NbNiGe (space group Pnma)
functional: r2SCAN meta-GGA
ε_1 at 633 nm: 6.5
Im(ε) at 633 nm: 23

Cs2Ce3Br8 (space group P-1)
functional: r2SCAN+U
valence-band hole effective mass at an angle of 5° to a: 1.9 mₑ
hole effective mass at 6° from the b axis: 6.2 mₑ
hole effective mass at 6° from the normal to the ab plane: 25 mₑ

La2AgIrO6 (space group R-3)
functional: r2SCAN meta-GGA
n-type DOS effective mass: 2.6 mₑ
N_c at 300 K: 1e+20 cm^-3
energy of the next same-spin conduction band above the lowest conduction band: 0.27 eV
effective mass of holes: 7.5 mₑ
density-of-states mass m_d* for holes: 7.2 mₑ
effective density of states in the valence band at 300 K: 4.8e+20 cm^-3

BaCeCl5 (space group C2/c)
functional: r2SCAN+U shifted to the HSE06 gap
n(0): 1.75
electronic part of the relative permittivity (ε_el): 3.06
refractive index at 589 nm: 1.77
long-wavelength Δn: 0.033
birefringence (λ = 589 nm): 0.035
Abbe number (ν_d): 57

Rb3BO3 (space group P21/c)
functional: r2SCAN meta-GGA
electric field gradient (EFG) V_zz at boron nuclei: 2.58 ×10²¹ V/m²
(V_xx − V_yy)/V_zz at the B site: 0.01
B quadrupolar coupling magnitude: 2.53 MHz
highest B NQR frequency: 1.27 MHz

MgCrV(PO4)2F2 (space group P1)
functional: HSE06 hybrid DFT
magnitude of the largest Cr magnetic moment within atomic spheres: 2.39 μ_B
magnitude of the largest V magnetic moment within atomic spheres: 1.49 μ_B

LiAg2CaBr6 (space group P-1)
functional: HSE06 hybrid DFT
magnitude of the largest Ag magnetic moment within atomic spheres: 0.16 μ_B
magnitude of the largest Br magnetic moment within atomic spheres: 0.13 μ_B

CaHI2 (space group C2/m)
functional: r2SCAN shifted to the HSE06 gap with spin–orbit coupling
n(0): 1.86
electronic part of the relative permittivity (ε_el): 3.46
refractive index at 589 nm: 1.91
long-wavelength Δn: 0.044
birefringence (λ = 589 nm): 0.049
Abbe number (ν_d): 25

Cs4KF5 (space group I4/m)
functional: r2SCAN meta-GGA
average volume per atom: 25.5 Å³ per atom

BaZr3O4F6 (space group Fm-3m)
functional: r2SCAN meta-GGA
energy above hull (E_hull): 0.0 meV per atom
cohesive energy: 6.55 eV/atom
calculated density: 5.83 g/cm³

CeU2O6 (space group Immm)
functional: r2SCAN+U
saturation magnetic polarisation J_s: 0.38 T
DOS spin polarization at E_F: 100 %

Ba4Ru3O10 (space group Cmce)
functional: r2SCAN shifted to the HSE06 gap
theoretical blueshift of the absorption onset from the bandgap: 0.00 eV
direct absorption onset at α = 10 μm⁻¹: 1.63 eV
optical absorption coefficient for vertical transitions at a wavelength of 589 nm: 45 per μm
ideal solar conversion efficiency of a 0.5 micron thick PV cell without phonon-assisted absorption: 30.5 %

SrSiF6 (space group Fm-3m)
functional: r2SCAN meta-GGA
energy above hull (E_hull): 42 meV per atom
cohesive energy: 5.23 eV/atom
calculated density: 2.77 g/cm³

C16H16BrNO2 (space group P-1)
functional: r2SCAN+rVV10
average volume per atom: 9.0 Å³ per atom

MgHg3Te4 (space group I-42m)
functional: r2SCAN+rVV10
B_0: 42 GPa

YCuZnGa2 (space group I-4m2)
functional: r2SCAN meta-GGA
formation energy per atom: -0.51 eV/atom

Hf4AuAl3 (space group Pmm2)
functional: r2SCAN meta-GGA
plasma frequency ω_p: 4.15 eV
rms Fermi velocity ⟨v_F²⟩^(1/2): 4.31 ×10⁵ m/s
product of electrical resistivity ρ and carrier mean free path λ: 13.2 ×10⁻¹⁶ Ω m²
minimum plasma frequency: 2.37 eV
largest principal value of ω_p: 5.81 eV
resistivity–mean free path product along the best axis: 7.18 ×10⁻¹⁶ Ω m²

La2Ir5P2 (space group P4/mmm)
functional: r2SCAN meta-GGA
3p orbital population per P atom (occupied states): 3.4
DOS-weighted average of E − E_F over occupied P 3p states: -5.54 eV

CaPt2GaGe (space group P4/nmm)
functional: r2SCAN meta-GGA
ρλ product along the least favorable axis: 26.5 ×10⁻¹⁶ Ω m²

Na3Tm2YO6 (space group C2/m)
functional: r2SCAN meta-GGA
remark: 4f levels left out
energy above hull (E_hull): 6 meV per atom
calculated density: 6.12 g/cm³

La4Sb2O (space group P21/m)
functional: r2SCAN+rVV10
formation energy per atom: -1.72 eV/atom

CrRu5Si4 (space group P4/mmm)
functional: r2SCAN meta-GGA
ρλ product along the least favorable axis: 36.8 ×10⁻¹⁶ Ω m²

CsMoHP2O9 (space group P21/c)
functional: r2SCAN meta-GGA
average volume per atom: 15.6 Å³ per atom
expt.: volume = 15.16 Å³/atom (diffraction)

Rb2IrNb3O12 (space group R-3m)
functional: r2SCAN meta-GGA
average Bader charge of Rb: 0.92 e
average Bader charge of Ir: 2.51 e
average Bader charge of Nb: 2.91 e
average Bader charge of O: -1.09 e